## CeCu2Si2 [I4/mmm], (100) surface, 8.1 Å film
r²SCAN+D3(BJ)+SOC results
workfunction: 3.91 eV

## MoPt2Ag [No. 123], (110) surface, film thickness 7.9 Å
WC results
workfunction: 4.76 eV

## WMoSiGe3 [Cm], (010) surface, 8.2 Å film
r2SCAN meta-GGA results
workfunction: 4.81 eV

## LaSc2Al2 [No. 127], (100) surface, film thickness 12.8 Å
r2SCAN meta-GGA results
workfunction: 3.97 eV

## Ni3In4 [No. 12], (001) surface, film thickness 14.7 Å
DFT (PBEsol) results
workfunction: 4.25 eV

## Mg4NiAu2 [R-3m], (10-10) surface, 6.4 Å film
DFT (PBEsol) results
workfunction: 3.66 eV

## SrRh2As2 [No. 139], (100) surface, film thickness 8.1 Å
HSE06 hybrid DFT results
workfunction: 4.01 eV

## TiW8 [I4/mmm], (100) surface, 9.5 Å film
DFT (PBEsol) results
workfunction: 4.42 eV

## Zr2TaS6, neutral zirconium vacancy in a sheet, 27-atom supercell
rev-vdW-DF2 results
remark: doubtful
workfunction: 6.57 eV

## Pt3Si [C2/m], (010) surface, 7.8 Å film
HSE06 hybrid DFT results
workfunction: 5.10 eV

## RhPt5Pd4 [P4/mmm], (110) surface, 5.8 Å film
HSE06 hybrid DFT results
workfunction: 5.43 eV

## RuPS [No. 14], (001) surface, film thickness 5.4 Å
r2SCAN meta-GGA results
workfunction: 5.13 eV

## Y5RhPd4 [No. 123], (101) surface, film thickness 13.5 Å
r²SCAN+rVV10 results
workfunction: 3.55 eV

## Nb3Ru4Cu [I4/mmm], (100) surface, 4.4 Å film
r²SCAN+rVV10+SOC results
workfunction: 4.57 eV

## Au3Cu [No. 166], (10-10) surface, film thickness 8.2 Å
WC results
workfunction: 4.99 eV

## AgTeI [No. 12], (110) surface, film thickness 11.7 Å
DFT (PBEsol) results
remark: doubtful
workfunction: 5.32 eV

## Ag7Cu3 [No. 99], (110) surface, film thickness 8.0 Å
DFT-LDA results
workfunction: 4.77 eV

## CaMgAg5 [I-4m2], (100) surface, 3.5 Å film
DFT (PBEsol) results
remark: doubtful
workfunction: 4.29 eV

## 1T-palladium diselenide, (11-20) surface, film thickness 5.6 Å
r²SCAN+rVV10 results
workfunction: 5.50 eV
measured: PdSe2 (puckered pentagonal layered, Pbca): work function 4.88 eV (film, 20 layers, Kelvin probe force microscopy)

## BaPd2Au [No. 166], (11-20) surface, film thickness 6.9 Å
HISS results
workfunction: 3.28 eV

## Bi3AsTe3 [No. 11], (010) surface, film thickness 6.5 Å
DFT-LDA results
workfunction: 4.25 eV

## CaCuAs [No. 189], (10-10) surface, film thickness 17.5 Å
MS1 results
remark: doubtful
workfunction: 2.26 eV

## VCo2Si3 [No. 160], (11-20) surface, film thickness 3.7 Å
HSE06 hybrid DFT results
workfunction: 4.56 eV

## RuRhCoAl [P3m1], (11-20) surface, 8.2 Å film
r²SCAN+rVV10 results
workfunction: 4.39 eV

## YPdZn [No. 189], (10-10) surface, film thickness 18.7 Å
HSE06 hybrid DFT results
workfunction: 3.11 eV

## ScFe4Si2 [P42/mnm], (001) surface, 3.7 Å film
HSE06 hybrid DFT results
remark: doubtful
workfunction: 4.66 eV

## Zr2Co2Sn [Cmmm], (100) surface, 5.8 Å film
v2-sregTM results
workfunction: 4.09 eV

## BaCaSb [P4/nmm], (100) surface, 4.9 Å film
r²SCAN+D3(BJ)+SOC results
workfunction: 2.45 eV

## Pt8Sn [No. 139], (110) surface, film thickness 11.8 Å
TASK results
workfunction: 5.22 eV

## platinum, (111)-oriented film, ≈9 Å thick, Pt → Pd substitution at the outermost Pt sites
r2SCAN meta-GGA results
workfunction: 5.19 eV

## Ca5Au4Ge [No. 123], (110) surface, film thickness 10.0 Å
r²SCAN+SOC results
workfunction: 2.96 eV

## Li2RuBr6 [P-31m], sheet, 2 layers
DFT-LDA results
workfunction: 6.52 eV